- Mn(CN)2 in P42nm: r2SCAN meta-GGA V/N 22 Å³ per atom
- Nb5Si3B in P6_3/mcm: DFT (PBE) V/N 15 Å³ per atom
- CsRbNaSb in P-3m1: HSEsol V/N 42 Å³ per atom
- Na2SnS3 in C2/m: DFT (PBE) V/N 22 Å³ per atom
- CsGaCl4 in I4_1/amd: DFT (PBE) V/N 42 Å³ per atom [experiment: CsGaCl4 (Pnma): volume = 32.73 Å³/atom (diffraction)]
- SrBi2Te4 in R-3m: DFT (PBE) V/N 37 Å³ per atom
- PbI2 in Pa-3: DFT (PBE) V/N 43 Å³ per atom [experiment: PbI2 (R-3m): volume = 41.84 Å³/atom (diffraction)]
- CeWFeB6 in Imm2, without spin polarization: r2SCAN meta-GGA V/N 10 Å³ per atom
- LiBaF3 in Pm-3m: r2SCAN+rVV10 V/N 12 Å³ per atom
- Cs3W2Cl9 in R3m: DFT (PBE) V/N 32 Å³ per atom [experiment: Cs3W2Cl9 (P63/mmc): volume = 28.83 Å³/atom (diffraction)]
- Cr3Si11O16Se9 in P-3m1: r2SCAN meta-GGA V/N 18 Å³ per atom
- RbPaSe3 in I4/mcm: r2SCAN+rVV10 V/N 32 Å³ per atom